How well do first-principles methods describe C9H15NO7S (P1)?

### Volume
| source | value | notes |
|---|---|---|
| r2SCAN+rVV10 | 8.41 Å³/atom | calculated |
| lab | 8.82 Å³/atom | 150 K, diffraction |